crystal	space group	case	theory	remark	highest Γ-point phonon frequency [cm⁻¹]	expt.
AgBiPCl	-	two-dimensional structure, in-plane strain: -1%, biaxial	PBEsol	without LO-TO splitting	310	-
ordered Ge$_{0.5}$Si$_{0.5}$O$_2$	Cmmm	+0.8% biaxial strain parallel to (001)	PBE	without LO-TO splitting	831	-
Ba$_2$SrTi$_3$O$_9$	Pmm2	-	rigid-ion Morse (force field)	doubtful; without LO-TO splitting	698	-
Ag$_5$CuIn$_2$	Pm	-	PET-MAD-S 1.6 (machine-learned potential)	without LO-TO splitting	167	-
RuO$_2$	P4$_2$/mnm	+1% [001] uniaxial strain	optB88-vdW	without LO-TO splitting	699	unstrained RuO2 (rutile, P42/mnm): highest zone-centre phonon 716 cm⁻¹ (single crystal, B2g, highest of Raman-active modes only, Raman scattering)
TaN	P6$_3$/mmc	biaxially strained by -4.5% in the (0001) plane, cell otherwise fixed	r2SCAN	without LO-TO splitting	646	-
TaRhCo$_2$	P4/mmm	+1.5% biaxial strain parallel to (100)	PBE	without LO-TO splitting	238	-
Nb$_2$N	P$\bar{3}$m1	-	LDA	without LO-TO splitting	560	-
4H-Ge	-	shear strain of +3.6% between the [1$\bar{1}$00] and [11$\bar{2}$0] directions	GFN1-xTB (tight binding)	without LO-TO splitting	233	unstrained Ge (Fd-3m): highest zone-centre phonon 301 cm⁻¹ (Raman spectroscopy)
CaSrHf$_2$O$_6$	Amm2	-	LDA	without LO-TO splitting	839	-
IrCo$_2$	P$\bar{3}$m1	-	PBEsol	not the ground state; without LO-TO splitting	298	-
β-Ge3N4	P63/m	started as P63/m	PBEsol	without LO-TO splitting	890	Ge3N4 (Fd-3m): highest zone-centre phonon 854 cm⁻¹ (polycrystal, Raman)
In$_5$Sn	R32	-	MACE-MPA-0 (machine-learned potential)	without LO-TO splitting	94	-
galena (PbS)	Fm$\bar{3}$m	at p = 3 GPa	r2SCAN	without LO-TO splitting	84	PbS (Fm-3m) at ambient pressure: highest zone-centre phonon 65.04 cm⁻¹ (300 K, zone-centre TO phonon)
NaCl-type CsF	-	+3% biaxial strain parallel to (001)	PBEsol	without LO-TO splitting	135	CsF (Fm-3m): highest zone-centre phonon 127 cm⁻¹ (film, far-infrared transmission)
Na$_2$Nb$_2$O$_3$Te$_3$	R3m	-	MACE-MPA-0 (machine-learned potential)	without LO-TO splitting	390	-
Mo$_2$S$_2$SeTe	P3m1	-	PBE+D3(BJ)	without LO-TO splitting	428	-
Bi$_2$FeScO$_6$	P4/mmm	-	SevenNet-0 (machine-learned potential)	without LO-TO splitting	699	-
Ge$_2$HfZrO$_6$	P4mm	-	SevenNet-0 (machine-learned potential)	without LO-TO splitting	790	-
Mg$_2$ZnO$_3$	P$\bar{3}$m1	+1% [0001] uniaxial strain	PBE	without LO-TO splitting	597	-
FePdB$_2$	Amm2	-	SevenNet-0 (machine-learned potential)	doubtful: it relaxed to a cell whose proportions differ from the given one's by over 8%; without LO-TO splitting	710	-
ordered Mg$_{0.5}$Zn$_{0.5}$O	P4/mmm	-1.5% biaxial strain parallel to (100)	PBE	without LO-TO splitting	512	-
Mg$_2$ZrTiO$_6$	I4mm	-	PBEsol	without LO-TO splitting	835	-
TiO$_2$	P3$_2$21	+0.8% biaxial strain parallel to (0001)	rev-vdW-DF2	without LO-TO splitting	947	unstrained TiO2 (rutile, P42/mnm): highest zone-centre phonon 826 cm⁻¹ (single crystal, B2g mode)
orthorhombic Ba2HgGeO5	Pmm2	-	MACE-MPA-0 (machine-learned potential)	without LO-TO splitting	738	-
SiGe	P21/m	+2.4% biaxial strain in the (001) plane	PBE	without LO-TO splitting	460	Si0.5Ge0.5 (diamond-type random alloy, Fd-3m): highest zone-centre phonon 490 cm⁻¹ (film, 300 K, Raman scattering)
TaWAs$_2$	Pmm2	-	PET-OMat-S (machine-learned potential)	without LO-TO splitting	262	-
marcasite-type RuSb2	Pnnm	-	PBEsol	without LO-TO splitting	249	-
MgAgZn2	Fm-3m	-	PBEsol	without LO-TO splitting	247	-
SrCd$_2$As$_2$	P$\bar{3}$m1	+3% [1$\bar{1}$00] uniaxial strain, lateral dimensions fixed	PBEsol	without LO-TO splitting	162	-
hcp Au	-	-	PBE	without LO-TO splitting	141	-
HfCrAs$_4$	Cm	-	PET-OMat-S (machine-learned potential)	without LO-TO splitting	284	-